Within r2SCAN+rVV10, trigonal Cu2KSb2Sr(10-12) surface in P-3m1 is found to have a work function of 3.95 eV.

Within r2SCAN+U, zircon-type neodymium chromate(V) is found to have a volume of 14.3 Å³/atom. As measured, it has a volume of 14.26 Å³/atom (diffraction).

orthorhombic CaCu2Ni2Si in Cmmm was studied in r2SCAN, where its phonon-limited resistivity at 300 K equals 15.0 μΩ cm.

triclinic Zn(OH)2·H2O in P1 was studied in PBEsol, where its volume equals 9.3 Å³/atom.

Within r2SCAN, monoclinic Ga26N21O3 in Pm is found to have a computed band gap of 0.00 eV.

monoclinic Ir2Ni2Pt in C2/m was studied in r2SCAN, where its net moment equals 0.00 μB/atom.

tetragonal CHf4N3 in I4/mmm was studied in r2SCAN, where its shear modulus equals 185 GPa and its Young's modulus equals 453 GPa.

H-type La2Si2O7 in P-1 was studied in r2SCAN0, of the electrons alone, at long wavelengths, where its birefringence equals 0.035 and its refractive index equals 1.785. In experiments on La2Si2O7 (phase not stated), the refractive index is 1.752 (at 589 nm, least principal value).

rosickyite (elemental sulfur) was studied in HSE06+D3, where its volume equals 24.9 Å³/atom. Measurements on it find a volume of 26.34 Å³/atom (diffraction).

orthorhombic ordered Sn0.25Ge0.25Si0.5 in Pna21 was studied in r2SCAN, where its volume equals 23.9 Å³/atom.

EuTa2WS6 in Amm2 (temperature: 300) was studied in r2SCAN, where its share of the heat-carrying phonons' scattering that is by four-phonon collisions at 300 K by the Boltzmann equation in r2SCAN equals 7.6 % and its free path beyond which half of the heat is carried at 300 K by the Boltzmann equation in r2SCAN equals 44.8 nm.

Within PBEsol, tetragonal AlCo4FeMnSi in P4/mmm is found to have a phonon-limited resistivity at 300 K along the best direction of 9.89 μΩ cm, a mean spin polarisation of a current that phonons alone scatter of 73 %, a size of the mean spin polarisation of a current that phonons alone scatter of 73 % and a largest spin polarisation along any direction of a current that phonons alone scatter of 73 %.